First-principles data

[r²SCAN0] rhombohedral ordered AlP0.6As0.2Sb0.2 (R3m, #160): mean atomic volume = 22 A^3/atom
[HSEsol] hexagonal LaPd2Al3 (P6/mmm, #191): theoretical band gap = 0.0 eV [measured: band gap 0 eV (a metal, no gap)]
[r2SCAN] tetragonal Mg2PtPd (P4/mmm, #123): DOS near EF (about ±0.2 eV) = 0.211 states/eV per atom, mean Fermi velocity ⟨vF⟩ = 11.40 10⁵ m/s
[HSE06] tetragonal AgY2ScC (P4/mmm, #123): softest optical mode frequency at q = 0 (negative if unstable) = 67.11 1/cm
[MACE-MPA-0 (machine-learned potential)] tetragonal NbMo4Pt2Cu (P-4m2, #115): shear modulus (VRH average) = 51.11 GPa, VRH Young's modulus = 142.6 GPa, elastic modulus C11 = 371.9 GPa, elastic modulus C12 = 191.3 GPa, elastic modulus C13 = 137.9 GPa, elastic modulus C33 = 358.9 GPa
[TASK] rhombohedral KYSeTe (R3m, #160): theoretical band gap = 2.6 eV
[HSE06] hexagonal Zr2PtPdAl2 (P-6m2, #187), constrained to the Zr2PtPdGa2 lattice: DOS near EF (about ±0.2 eV) = 0.546 states/eV per atom
[PBEsol] hexagonal ZrNiSi (P-62m, #189): elastic modulus C33 = 287.8 GPa, elastic modulus C44 = 129.8 GPa, Poisson's ratio (Hill) = 0.290, vL (polycrystal) = 6.523 km/s, speed of sound (shear waves, polycrystal) = 3.546 km/s, elastic-constant Debye temperature TD = 481.8 K
[HSE06] rhombohedral ordered Mg0.5Hg0.5Se0.75Te0.25 (R3m, #160): mean atomic volume = 30 A^3/atom
[r2SCAN] HgCd2STe2 (Cm): heat of formation = -0.5 eV per atom
[PBEsol] InZnRhO4 (Imma): mean atomic volume = 12 A^3/atom
[HSE06] monoclinic GaAlInB2N5 (Cm, #8), ε_biax = -2.4% in the (001) plane: theoretical band gap = 3.2 eV
[MACE-MPA-0 (machine-learned potential)] tetragonal ordered Mg0.5Zn0.25Cd0.25Se (I-4, #82): shear modulus (VRH average) = 18.16 GPa, VRH Young's modulus = 48.20 GPa, elastic modulus C11 = 60.12 GPa, elastic modulus C12 = 39.21 GPa, elastic modulus C13 = 39.64 GPa, elastic modulus C33 = 61.00 GPa
[r²SCAN+D3(BJ)] triclinic ordered Si0.25Ge0.75S2 (P1, #1): mean interatomic distance between germanium and its 4 nearest neighbouring atoms = 2.225 angstrom
[r2SCAN] W3Ge2Si4 (C222): mass density = 10.74 g cm⁻³, average nearest-neighbor distance = 2.566 angstrom, lattice parameter a = 4.664 angstrom, cell parameter along the b axis = 8.045 angstrom, cell length c = 6.670 angstrom, avg. NN distance at the W site (10 neighbors) = 2.653 angstrom
[optB86b-vdW] hexagonal Pd3Zn (P-6m2, #187): mean atomic volume = 15 A^3/atom
[HSE06] BiAsO4 (I41/a): softest optical mode frequency at q = 0 (negative if unstable) = 68.59 1/cm
[HISS] tetragonal Rb2TeBr4I2 (I4/m, #87): electron effective mass m* = 0.52 m₀
[PET-OMat-S (machine-learned potential)] tetragonal gallium vanadate (I-4, #82): elastic modulus C44 = 17.93 GPa, Poisson's ratio (Hill) = 0.081
[SevenNet-l3i5 (machine-learned potential)] tetragonal LaMo2Si2N (I4/mmm, #139) (remark: doubtful: the cell is unstable against strain in DFT): shear modulus (VRH average) = 39.19 GPa, VRH Young's modulus = 109.6 GPa, elastic modulus C11 = 195.4 GPa, elastic modulus C12 = 182.0 GPa, elastic modulus C13 = 129.8 GPa, elastic modulus C33 = 354.2 GPa
[HSE06] monoclinic ordered Ca2Mg0.5Cd0.5Pd2 (C2/m, #12): mean atomic volume = 23 A^3/atom
[r²SCAN+D3(BJ)] orthorhombic ordered BaS0.2Se0.8 (Immm, #71) (remark: doubtful: it includes the strain energy of another functional's geometry): heat of formation = -2.4 eV per atom
[PBEsol] SrPb4S5 (Immm) (remark: doubtful): electron effective mass m* = 0.40 m₀
[optB88-vdW] CuAlTe2 (I-42d): mean atomic volume = 29 A^3/atom
[HSE06] tetragonal HgPbS2 (P-4m2, #115): lattice parameter a = 4.403 angstrom, cell length c = 6.322 angstrom, mass density = 6.395 g cm⁻³, average nearest-neighbor distance = 2.653 angstrom, distance from sulfur to the closest atom in its first coordination shell = 2.590 angstrom, maximum distance from S to its first-shell neighbors = 2.841 angstrom
[r2SCAN] Cu3Au-type Pt3Sn, ε_biax = -1% in the (001) plane: mean atomic volume = 16 A^3/atom [measured: unstrained Pt3Sn (Pm-3m): volume 16.00 Å³/atom (diffraction)]
[r2SCAN] monoclinic BaHfP2 (C2/m, #12): DOS near EF (about ±0.4 eV) = 0.150 states/eV per atom
[PET-OMAD-S (machine-learned potential)] monoclinic La2In3Sn (Cm, #8) (remark: without LO-TO splitting): top zone-centre optical mode = 145 1/cm
[PBEsol] Sc2TiN2 (R-3m): Poisson's ratio (Hill) = 0.348
[BEEF-vdW] BaMg3S4 (P63/mmc): theoretical direct band gap = 2.260 eV
[DD-RSH-CAM] rhombohedral Rb2K2HgP2 (R-3m, #166): theoretical band gap = 1.9 eV
[PBEsol] triclinic Ca2AlCoO5 (P1, #1) (remark: not the ground state): mean atomic volume = 11 A^3/atom